Simulation summary

Task: estimate the PBEsol result for Mg4GeSiO8 (F-43m) (cell parameters taken from Mg4PbSiO8).
Answer: static permittivity 10.5

Q: What does PBEsol give for In4As3Sb (Pmm2)?
A: The bulk modulus is 52 GPa.

Task: estimate the rev-vdW-DF2 result for BP (P63/mmc) (remark: doubtful).
Answer: shear modulus (Hill average) 48.32 GPa, Young's modulus (Hill average) 118.6 GPa, elastic constant C11 405.0 GPa, elastic constant C12 113.2 GPa, elastic constant C13 -0.69 GPa and elastic constant C33 29.88 GPa
Experimentally, BP (F-43m) has a shear modulus of 136 GPa and a Young's modulus of 324 GPa.

Task: estimate the PET-OMat-S (machine-learned potential) result for Cs2CdSe2O6 (R-3m) (+1.5% (10-10) biaxial strain).
Answer: energy relative to the unstrained cell 1.339 meV/atom and mean in-plane stress, positive in tension 0.691 GPa

Task: estimate the PBE result for Ru2NiAgAl4 (R-3m).
Answer: volume 13.8 Å³/atom

Q: What does r2SCAN give for KSrZrNbO6 (P42/mmc) (remark: doubtful)?
A: The hole mass (harmonic mean over directions) is 1.408 m_e.

Task: estimate the PBEsol result for Nb2O5 (Pmm2).
Answer: volume 12.3 Å³/atom
Measurements on Nb2O5 (C2/c) find a volume of 11.91 Å³/atom (diffraction).

Task: estimate the PBE result for PbMn5SeTe5 (P3m1) (cell parameters taken from PbMg5SeTe5).
Answer: net moment 2.07 μB/atom